According to PBE, ZrAuIn (No. 216) has a ρ_calc of 9.71 g/cm³, an E_hull (compound itself excluded from the hull) of -26 meV per atom and a crystal binding energy relative to isolated atoms of 4.34 eV atom⁻¹. According to HSEsol, Na2AgAs (No. 63) has a volume per atom of 22.5 Å^3/atom. As measured, Na2AgAs (C2221) has a volume of 22.60 Å³/atom (diffraction). According to r²SCAN+rVV10, CdNi(CN)2 (No. 8) has a formation energy per atom of 0.36 eV atom⁻¹. At the r2SCAN level, ScRhAl (Pnma) shows a volume per atom of 16.9 Å^3/atom.